According to the study of adsorption in the RPA (on RPBE's orbitals and structures), the Ir2In3(11-20) surface (P-3m1, #164) has an energy of CO on one atom less that at its best other site, in the RPA of -0.49 eV. At the r2SCAN+rVV10 level, InSn3Te4 (P4/mmm, #123) shows a density of 6.52 g/cm³, an energy above competing phases of 20 meV/atom, a cohesive energy of 3.19 eV/atom and a states at Fermi level of 0.19 per eV per atom. At the r2SCAN+rVV10 level, Ti4WC5 (R-3m, #166) shows a formation energy of -0.83 eV per atom. At the RPBE level, the Zr3Ru5Si2(311) surface (P4/mbm, #127) shows an adsorption energy of H by RPBE of -0.921 eV. At the r2SCAN level, Al5O3N3 (Pmm2, #25) shows a formation energy of -2.28 eV per atom. In the lab, Fe0.4Ni0.6 (alloy, Fm-3m) shows a saturation moment per atom of 1.5 μB (magnetisation). At the r2SCAN+rVV10 level, Fe2Ni3 (C2/m, #12) shows a largest atomic moment of 3.02 μB, a magnetisation of 1.69 T, a size of the spin polarisation at Fermi level of 59 % and a lead of parallel spins over the best other order of 88 meV per magnetic atom. According to HSE06, AgCdGaTe3 (Cm) has a volume of 32.4 Å³ per atom. At the the study of doping limits (r2SCAN, against HSE06's band edges) level, stannite Cu2ZnSiTe4 shows a n-type doping limit below the conduction-band bottom of 0.667 eV and a p-type doping limit above the valence-band top of -0.11 eV. At the r2SCAN level, the Ba3Hg8Sn3(20-1) surface (C2/m, #12) shows an adsorption energy of whole NH3 in r2SCAN of -0.62 eV. At the r2SCAN level, the ordered Cd0.5Zn0.5Se(100) surface (P-4m2, #115) shows a surface energy of 0.38 J/m². At the HSE06 level, BiInTe (Pnma, #62) shows a calculated band gap of 1.07 eV. According to r2SCAN, ScZr4N (C2/c, #15) has a density of 5.76 g/cm³, an energy above competing phases of 63 meV/atom, a cohesive energy of 5.92 eV/atom and a states at Fermi level of 0.95 per eV per atom. According to r2SCAN, LaCoN3 (C2/m, #12) has a formation energy of -0.61 eV per atom. According to r2SCAN, Pt4Ag (I4/m, #87) has a density of 18.90 g/cm³, an energy above competing phases of 54 meV/atom, a cohesive energy of 5.08 eV/atom and a states at Fermi level of 1.13 per eV per atom. Experimentally, La (hexagonal, P63/mmc) has a cohesive energy of 4.47 eV per atom. Experimentally, La (α hcp, P63/mmc) has a density of 6.174 g/cm³ (293 K, X-ray). At the r2SCAN level, La (P63/mmc) (no spin) shows a density of 6.22 g/cm³, a cohesive energy of 3.92 eV/atom and a states at Fermi level of 1.785 per eV per atom. At the r2SCAN level, the YAlC(021) surface (Cmcm, #63) shows a work function of 2.88 eV. According to LDA, ScRh4In3 (I4/mmm, #139) has a magnetic moment of 0.00 μB per atom. According to the study of a defect (r2SCAN, against HSE06's band edges), interstitial Cl in MgIn2N2 (R-3m) has a defect's formation energy in mid-gap, under the growth that favours it of 2.94 eV and an interstitial's formation energy in mid-gap, from its element of 0.39 eV. At the r2SCAN+rVV10 level, Nd5SnTe5 (C2/m, #12) (remark: 4f moments left out) shows a magnetic moment of 0.00 μB per atom. According to BEEF-vdW, MgAg5Hg2 (Pbam, #55) has a density of 10.04 g/cm³, an energy above competing phases of 96 meV/atom and a states at Fermi level of 0.30 per eV per atom. At the r2SCAN+rVV10 level, CrB-type HfPt shows a density of 16.81 g/cm³, an energy above competing phases of -133 meV/atom, a cohesive energy of 7.61 eV/atom and a states at Fermi level of 0.39 per eV per atom. According to r2SCAN+rVV10, In31OsTe16S32 (Cm) has a density of 4.61 g/cm³, an energy above competing phases of 75 meV/atom and a cohesive energy of 3.44 eV/atom. At the r2SCAN level, interstitial Ni (Ni_i) in Hf5N2 (C2/c, #15) shows a binding energy of one added Ni atom of -0.96 eV, a volume that one added Ni atom takes up of 13.5 Å³ and a change of the cell's net moment with one Ni atom added of 0.00 μB. According to r2SCAN, interstitial Ni (Ni_i) in Hf4CN (I4_1md, #109) has a binding energy of one added Ni atom of -1.61 eV, a volume that one added Ni atom takes up of 9.0 Å³ and a change of the cell's net moment with one Ni atom added of 0.00 μB.